Benchmark for C10H5ClO3 (P-1)

### Volume
| source | value | notes |
|---|---|---|
| r2SCAN+D3(BJ)-ATM | 10.79 Å³/atom | calculated |
| r2SCAN+rVV10 | 10.49 Å³/atom | calculated |
| HSE06+D3 | 11.14 Å³/atom | calculated |
| rVV10 | 10.67 Å³/atom | calculated |
| r2SCAN+D3(BJ) | 10.66 Å³/atom | calculated |
| experiment | 10.99 Å³/atom | 100 K, diffraction |
| experiment | 10.95 Å³/atom | 100 K, diffraction |
| experiment | 11.05 Å³/atom | 100 K, diffraction |